DFT results

orthorhombic MgV₂O₆ (Amm2) by HSE06 -> theoretical minimum direct energy gap 3.69 eV, bandgap calculated with spin–orbit coupling (SOC) 3.66 eV
trigonal CaPdF₆ (P3̄1c) by HSE06 -> theoretical minimum direct energy gap 4.39 eV, bandgap calculated with spin–orbit coupling (SOC) 4.38 eV
rhombohedral CmBN₂ (R3̄c) by r²SCAN -> theoretical minimum direct energy gap 2.66 eV
monoclinic Na₃Nd₂DySe₆ (C2/m) by HSE06 (remark: 4f levels left out) -> theoretical minimum direct energy gap 2.95 eV
rhombohedral Na₈PbSi₆O₁₈ (R3̄m) by r²SCAN -> theoretical minimum direct energy gap 3.33 eV, bandgap calculated with spin–orbit coupling (SOC) 3.27 eV
orthorhombic ordered Rb₀.₅K₀.₅PbF₃ (Amm2) by HSE06 -> theoretical minimum direct energy gap 4.76 eV, bandgap calculated with spin–orbit coupling (SOC) 4.35 eV, theoretical direct band gap with SOC 4.40 eV
KAgPS3 (C2/m) by HSE06 -> theoretical minimum direct energy gap 2.57 eV, bandgap calculated with spin–orbit coupling (SOC) 2.54 eV
monoclinic Rb₃OF (C2/c) by HSE06 -> theoretical minimum direct energy gap 1.54 eV, bandgap calculated with spin–orbit coupling (SOC) 1.54 eV
monoclinic Ba₄BiAsI₂ (P2/m) by HSE06 -> theoretical minimum direct energy gap 1.31 eV, bandgap calculated with spin–orbit coupling (SOC) 0.97 eV, theoretical direct band gap with SOC 0.97 eV
hexagonal SbTeCl (P6₃mc) by HSE06 -> theoretical minimum direct energy gap 1.47 eV, bandgap calculated with spin–orbit coupling (SOC) 1.17 eV, theoretical direct band gap with SOC 1.22 eV
hexagonal La₂O₂S by HSE06 -> theoretical minimum direct energy gap 4.42 eV, bandgap calculated with spin–orbit coupling (SOC) 4.07 eV
orthorhombic CaAgSb (Pnma) by HSE06 -> theoretical minimum direct energy gap 0.81 eV, bandgap calculated with spin–orbit coupling (SOC) 0.32 eV, theoretical direct band gap with SOC 0.72 eV
FrTlSb (C2/m) by HSE06 -> theoretical minimum direct energy gap 0.75 eV, bandgap calculated with spin–orbit coupling (SOC) 0.47 eV, theoretical direct band gap with SOC 0.65 eV
anhydrite (CaSO₄) (Cmcm) by GW (G₀W₀@r2SCAN) -> theoretical minimum direct energy gap 10.24 eV, Z(VBM) 0.81, quasiparticle residue at the bottom of the conduction band 0.87
triclinic C₁₈H₁₄ClNO₄ (P1̄) by HSE06 -> theoretical minimum direct energy gap 4.21 eV, bandgap calculated with spin–orbit coupling (SOC) 4.21 eV
monoclinic RhI₃ (C2/m) by r2SCAN+rVV10 -> theoretical minimum direct energy gap 1.26 eV, bandgap calculated with spin–orbit coupling (SOC) 1.00 eV [experimental value: optical gap = 1.2 eV (powder)]
triclinic C₁₃H₁₃ClN₂OS (P1̄) by r2SCAN+rVV10 -> theoretical minimum direct energy gap 2.81 eV
tetragonal MgGa₂Te₄ (I4̄2m) by HSE06 -> theoretical minimum direct energy gap 1.37 eV, bandgap calculated with spin–orbit coupling (SOC) 1.08 eV, theoretical direct band gap with SOC 1.08 eV
orthorhombic LiCdPaS₄ (Imma) by r²SCAN -> theoretical minimum direct energy gap 1.58 eV, bandgap calculated with spin–orbit coupling (SOC) 1.37 eV
monoclinic C₂H₁₀N₂O₁₂S₄Zn₃ (C2/c) by HSE06 -> theoretical minimum direct energy gap 6.33 eV, bandgap calculated with spin–orbit coupling (SOC) 6.32 eV
Li3Ce2AgSe6 (C2/m) by HSE06 -> theoretical minimum direct energy gap 1.44 eV, bandgap calculated with spin–orbit coupling (SOC) 1.30 eV
Cs2LiRhBr6 (P-3m1) by HSE06 -> theoretical minimum direct energy gap 2.95 eV, bandgap calculated with spin–orbit coupling (SOC) 2.86 eV
K2MgSnO4 (I-4) by HSE06 -> theoretical minimum direct energy gap 4.42 eV, bandgap calculated with spin–orbit coupling (SOC) 4.41 eV, theoretical direct band gap with SOC 4.41 eV
orthorhombic Rb₃InI₄ (Cmmm) by HSE06 -> theoretical minimum direct energy gap 3.70 eV, bandgap calculated with spin–orbit coupling (SOC) 3.59 eV, theoretical direct band gap with SOC 3.59 eV
monoclinic Ru₄H₃BC₁₂O₁₂ (Cm) by r2SCAN+rVV10 -> theoretical minimum direct energy gap 2.88 eV
triclinic C₁₀H₁₄CuN₄O₁₂ (P1̄) by HSE06 -> theoretical minimum direct energy gap 4.43 eV
cubic LiTl₂GaF₆ (Fm3̄m) by HSE06 -> theoretical minimum direct energy gap 5.36 eV, bandgap calculated with spin–orbit coupling (SOC) 5.16 eV, theoretical direct band gap with SOC 5.16 eV
rhombohedral NaY₂BiO₆ (R3) by HSE06 -> theoretical minimum direct energy gap 3.56 eV, bandgap calculated with spin–orbit coupling (SOC) 3.48 eV, theoretical direct band gap with SOC 3.57 eV
RbScGeS3 (P21/m) by HSE06 -> theoretical minimum direct energy gap 1.84 eV, bandgap calculated with spin–orbit coupling (SOC) 1.78 eV
monoclinic RbKCd₃O₄ (Cm) by HSE06 -> theoretical minimum direct energy gap 1.74 eV, bandgap calculated with spin–orbit coupling (SOC) 1.74 eV
C19H13ClO2 (P21) by HSE06 -> theoretical minimum direct energy gap 3.48 eV, bandgap calculated with spin–orbit coupling (SOC) 3.43 eV
Li5InBr8 (F-43m) by HSE06 -> theoretical minimum direct energy gap 2.70 eV, bandgap calculated with spin–orbit coupling (SOC) 2.53 eV, theoretical direct band gap with SOC 2.53 eV